Computed values

According to DFT-HSE06, Li2Ba6NF11 (P-3m1, No. 164) has a theoretical E_gap of 2.76 eV.
According to DFT-HSE06, TaS2Br2 (Fddd, No. 70) has a theoretical E_gap of 2.47 eV.
According to DFT-r2SCAN, Hf2Si2SbAs (Pmma) has a theoretical E_gap of 0.00 eV.
According to DFT-HSE06, cubic potassium bismuthate (Pn-3, No. 201) has a theoretical E_gap of 2.13 eV. When KBiO3 (phase not stated) is measured, the band gap is 2.04 eV.
At the DFT-r2SCAN level, α-W2C (P-3m1) shows a theoretical E_gap of 0.00 eV. Experiment gives W2C (hexagonal) a band gap of 0 eV (a metal, no gap).
At the DFT-HSE06 level, Rb2TiO2(OH)2 (C2/c, No. 15) shows a theoretical E_gap of 5.49 eV.
At the DFT-HSE06 level, ZnBeTe2 (P-4m2, No. 115) shows a theoretical E_gap of 2.53 eV.
At the DFT-HSE06 level, Cu2HgGeSe3S (Cm, No. 8) shows a theoretical E_gap of 0.68 eV.
At the DFT-HSE06 level, BiSbF7 (P1, No. 1) shows a theoretical E_gap of 5.02 eV.
At the DFT-HSE06 level, defect chalcopyrite cobalt thiogallate shows a theoretical E_gap of 3.10 eV.
At the r2SCAN+rVV10 level, KTcO4 (potassium tetraoxotechnetate(VII)) (Pbcn, No. 60) shows a theoretical E_gap of 3.69 eV.
According to an optimally tuned hybrid with spin-orbit coupling, tungstenite (tungsten(IV) sulfide) (P63/mmc, No. 194) has a theoretical E_gap of 1.33 eV. When WS2 (P63/mmc) is measured, the band gap is 1.35 eV (2H).
At the DFT-r2SCAN level, LiCdZnGaO4 (Pc, No. 7) shows a theoretical E_gap of 2.01 eV.
At the DFT-HSE06 level, ZnGeP2 (P-4m2) shows a theoretical E_gap of 0.93 eV. In experiments on ZnGeP2 (I-42d), the band gap is 2.0 eV (single crystal, absorption edge and electroreflectance).
At the DFT-HSE06 level, CsPrO2 (P63/mmc) (remark: 4f levels left out) shows a theoretical E_gap of 4.26 eV.
According to DFT-HSE06, LaSF (lanthanum sulfofluoride) (P63/mmc, No. 194) has a theoretical E_gap of 3.91 eV. In experiments on LaSF (tetragonal, PbFCl type, P4/nmm), the optical gap is 3.0 eV (diffuse reflectance).
At the DFT-r2SCAN level, hexagonal YGaO3 (P63cm, No. 185) shows a theoretical E_gap of 3.68 eV.
At the DFT-HSE06 level, Pb3O4 (P42/mbc) shows a theoretical E_gap of 2.10 eV. Experiment gives Pb3O4 (P42/mbc) a band gap of 2.25 eV (red lead).
At the DFT-HSE06 level, TlY2BiO7 (P-1, No. 2) shows a theoretical E_gap of 2.57 eV.
According to DFT-HSE06, IrO2H (R-3m, No. 166) has a theoretical E_gap of 3.26 eV.
At the DFT-HSE06 level, Dy3SbO6 (I213, No. 199) (remark: 4f levels left out) shows a theoretical E_gap of 3.47 eV.
According to DFT-PBEsol, W4GaB4 (Immm) has a theoretical E_gap of 0.00 eV.
According to DFT-HSE06, MgBe31C16 (I-43m, No. 217) has a theoretical E_gap of 1.86 eV.
At the DFT-HSE06 level, K2MgSn (Cmcm, No. 63) shows a theoretical E_gap of 0.23 eV.
At the HSE06 with spin-orbit coupling level, beta-InSe (P63/mmc) shows a theoretical E_gap of 1.17 eV. As measured, InSe (P63/mmc) has a band gap of 1.34 eV (as the energy of the lowest free exciton, at 17 K, by optical absorption, on a single crystal).
According to DFT-HSE06, Cs2NaSbCl6 double perovskite (Fm-3m, No. 225) has a theoretical E_gap of 3.88 eV.
At the DFT-HSE06 level, trirutile LiTaWO6 shows a theoretical E_gap of 4.41 eV.
At the DFT-r2SCAN level, HfGeO4 (hafnium germanate) (P21/c, No. 14) shows a theoretical E_gap of 4.17 eV.
According to DFT-HSE06, LiLaNdSbO6 (P-1, No. 2) (remark: 4f levels left out) has a theoretical E_gap of 5.99 eV.
At the DFT-HSE06 level, Ba5PS3 (P2/m) shows a theoretical E_gap of 0.22 eV.
At the HSE06 with spin-orbit coupling level, Cu3AuI4 (P-43m, No. 215) shows a theoretical E_gap of 1.79 eV.
According to DFT-HSE06, YZnAsO (P4/nmm, No. 129) has a theoretical E_gap of 1.81 eV. Experimentally, it has a band gap of 1.9 eV (optical).